Computed values

When trigonal BaLaZn2Si2 in P-3m1 (+1% (0001) biaxial strain) is calculated with sX-LDA, the calculated VBM–CBM gap is 0.0 eV.

We ran PBE0-1/3+SOC on Mg3Te2Cl2 in I213 and found that its lowest zone-center optical phonon frequency (negative if imaginary) is 37.56 cm⁻¹.

When cubic MoFeCoSi in F-43m is calculated with RPA@PBEsol (remark: doubtful: it includes the strain energy of another functional's geometry), the formation energy per atom is -0.1 eV/atom.

We ran HSE06 on CaMgAgGa in F-43m (remark: doubtful: it includes the strain energy of another functional's geometry) and found that its formation energy per atom is -0.3 eV/atom.

We ran DD-RSH-CAM+SOC on monoclinic Tl4AgBr3I2 in C2/m (with the lattice vectors of Tl4InBr3I2) and found that its calculated minimum direct band gap is 3.705 eV.

When cubic ordered In0.25Ga0.75Sb in P-43m is calculated with r2SCAN (remark: without LO-TO splitting), the highest Γ-point phonon frequency is 209 cm⁻¹.

We ran PBEsol on triclinic SiGeN2O in P1 and found that its static k value is 8.

When tetragonal Ti4IrRh in P4/mmm is calculated with r2SCAN+D3(BJ)-ATM+SOC, the formation energy per atom is -0.7 eV/atom.

We ran TPSS on rhombohedral Al6BAs7 in R3m (with the lattice vectors of Al6BP7) and found that its calculated VBM–CBM gap is 0.7 eV.

When tetragonal NiAg2 in I4/mmm is calculated with BEEF-vdW (remark: without LO-TO splitting), the highest Γ-point phonon frequency is 192 cm⁻¹.

When trigonal Ir2Ni in P-3m1 is calculated with LDA, the magnetic moment is 0.0 Bohr magnetons per atom.

When tetragonal H4NBr (+1.5% [100] uniaxial strain) is calculated with B3LYP, the calculated VBM–CBM gap is 5.9 eV.

We ran vdW-DF2 on tetragonal RbAgC2 in P4/mmm and found that its formation energy per atom is 0.0 eV/atom.

When monoclinic CaSbO2Cl in P21/m (+1% (001) biaxial strain) is calculated with r2SCAN (remark: without LO-TO splitting), the highest Γ-point phonon frequency is 651 cm⁻¹.

We ran r2SCAN on trigonal V4ZrS5Se5 in P3m1 and found that its magnetic moment is 0.3 Bohr magnetons per atom.

When orthorhombic GeZr2TiO8 in Cmm2 is calculated with SCAN (remark: doubtful: it includes the strain energy of another functional's geometry), the formation energy per atom is -3.2 eV/atom.

When orthorhombic ordered Ga0.5Al0.5BN2 in Amm2 is calculated with PBEsol, the electron effective mass m* is 0.50 m0.

When trigonal BiSCl in P3m1 (with the lattice vectors of BiSBr) is calculated with HSE06+D3, the calculated VBM–CBM gap is 2.4 eV. Experiment gives unstrained BiSCl (Pnma) a band gap of 1.89 eV (experimental value quoted from Springer Materials).

We ran vdW-DF3-opt2 on monoclinic Nb2CP2 in C2/m and found that its N(E) within ~0.2 eV of E_F is 0.300 states/eV per atom.

We ran PBEsol on rhombohedral Pb3ZnSTe3 in R3m and found that its compression modulus is 52 GPa.

When orthorhombic ordered In0.5Ga0.5S in Pmn21 (-0.8% [010] uniaxial strain) is calculated with r2SCAN, the average volume per atom is 23 Å³/atom.

When monoclinic ordered In0.25Al0.25Ga0.5Te0.25Se0.75 in Cm (under biaxial strain of +1.6% in the (100) plane, other dimensions fixed) is calculated with PET-MAD-S 1.6+D3(BJ) (machine-learned potential), the lowest zone-center optical phonon frequency (negative if imaginary) is 48.78 cm⁻¹.

When orthorhombic V4AuGa in Cmmm is calculated with HSE06, the formation energy per atom is -0.1 eV/atom.

When SnPb5Se6 in P-31m is calculated with LDA, the average volume per atom is 28 Å³/atom.